First-principles data

Ni4Al2BiSb in Pm, no. 6, +0.5% [001] uniaxial strain | DFT (LDA) | lattice constant a 5.214 Å | lattice constant b 3.837 Å | lattice constant c 5.785 Å | density 8.887 g/cm³ | mean distance to the nearest neighbour 2.450 Å | shortest distance from Ni to its first shell of neighbours 2.381 Å
Zr2Sn2SSe7 in Cm, no. 8 | PBE+D3(BJ) | shortest distance from S to its first shell of neighbours 2.506 Å | longest distance from S to its first shell of neighbours 2.802 Å
LiFeS2 in P-3m1, no. 164 | rev-vdW-DF2 | density of states within about 0.2 eV of the Fermi level 0.851 states/eV per atom | mean Fermi velocity 1.317 10⁵ m/s | spin polarisation near the Fermi level -90.47 % | largest spin moment on one atom 0.898 μB
VMoO5 in I4mm, no. 107 | revPBE | density of states within about 0.2 eV of the Fermi level 0.306 states/eV per atom
NbMo in Cmmm, no. 65, (001) biaxial strain, ε = -3% | DFT (LDA) (remark: doubtful: differences from other cells or methods may come from unequal k-meshes, smearings or other settings; without LO-TO splitting) | highest zone-center phonon 261 cm⁻¹
tetragonal K2SnBr6 in P4/mnc, +1.2% biaxial strain in the (001) plane | DFT-PBE | volume 36 Å³ per atom
C, freestanding sheet | RPBE (remark: without LO-TO splitting) | highest zone-center phonon 1547 cm⁻¹
TiSnS4 in P-3m1, no. 164 | DFT-PBE | calculated band gap 0.3 eV
Pb2ZrTiO6 in P4mm, +1.6% uniaxial strain along [100] | WC | calculated band gap 2.2 eV
Ta2O5 in Cmmm, no. 65, +1.5% shear deformation between [010] and [100] | DFT-PBE (remark: doubtful) | electron effective mass 0.41 electron masses
cubic double perovskite La2MnCoO6 in Fm-3m, no. 225 | PET-OMat-S (machine-learned potential) (remark: without LO-TO splitting) | highest zone-center phonon 787 cm⁻¹; vs experiment: La2MnCoO6 (P21/c): highest zone-centre phonon = 646 cm⁻¹ (polycrystal, 300 K, Raman)
PbF2 in Fm-3m | DFT-PBEsol | static dielectric constant 29; vs experiment: static permittivity = 29.3 (cubic)